[DFT-PBEsol] CrRh3 [Pm-3m]: volume = 13 Å³ per atom
[SevenNet-0+D3(BJ) (machine-learned potential)] CS14 [R-3m, rhombohedral]: volume = 25 Å³ per atom [experimental value: volume = 25.30 Å³/atom (diffraction)]
[DFT (r2SCAN)] Sc2FePd [P4/mmm, tetragonal]: volume = 16 Å³ per atom
[PET-OMat-S (machine-learned potential)] Rh3Pd3Zn3InGa2 [Cmm2, orthorhombic]: volume = 15 Å³ per atom
[DFT (r2SCAN)] V2Al3 [C2/m, monoclinic], +1% [001] uniaxial strain: volume = 14 Å³ per atom
[DFT (r2SCAN)] BaLaCuO4 [I4mm, tetragonal]: volume = 14 Å³ per atom
[DFT (r2SCAN)] PtAl3 [R-3m, rhombohedral]: volume = 16 Å³ per atom
[optB88-vdW] BiSbP2S2 [P1, triclinic]: volume = 28 Å³ per atom
[TM] Nb4CN3 [Pm, monoclinic]: volume = 12 Å³ per atom
[DFT (r2SCAN)] CaAg [Cmcm, orthorhombic]: volume = 27 Å³ per atom [experimental value: volume = 27.05 Å³/atom (diffraction)]
[DFT (LDA)] Heusler ZrCu2In, under 2 GPa pressure: volume = 15 Å³ per atom [experimental value: ZrCu2In (Fm-3m) at ambient pressure: volume = 16.15 Å³/atom (diffraction)]
[DFT (r2SCAN)] AuLaO2 [P21/m, monoclinic]: volume = 19 Å³ per atom
[DFT-PBEsol] In3Al2AsSb4 [R3m, rhombohedral]: volume = 31 Å³ per atom
[DFT (LDA)] Mg2YAg [F-43m, cubic]: volume = 21 Å³ per atom
[hybrid DFT (HSE06)] SrMg2Cu2 [I4/mmm, tetragonal]: volume = 23 Å³ per atom
[EAM (force field)] Heusler TiCu2Al, +1.6% equibiaxial strain in (001): volume = 15 Å³ per atom [experimental value: unstrained TiCu2Al (Fm-3m): volume = 13.66 Å³/atom (diffraction)]
[SG4] Y3Sb2Te [P-3m1]: volume = 28 Å³ per atom
[DFT-PBEsol] CdSnPAs [R3m]: volume = 27 Å³ per atom
[DFT (LDA)] Cd4SnTe5 [Immm, orthorhombic]: volume = 27 Å³ per atom
[r2SCAN+D3(BJ)-ATM+SOC] Ti4IrRh [P4/mmm]: volume = 15 Å³ per atom
[PET-OMat-S (machine-learned potential)] NiCu3 [I4/mmm]: volume = 11 Å³ per atom
[DFT-PBEsol] Hf3Rh6Zn2Ga [Immm, orthorhombic], under 5 GPa pressure: volume = 15 Å³ per atom
[DFT-PBEsol] Sn2Si3C4Ge [R3m, rhombohedral]: volume = 14 Å³ per atom
[MS0] InAl2GaAs2Sb2 [Pm, monoclinic], -1.5% equibiaxial strain in (010): volume = 27 Å³ per atom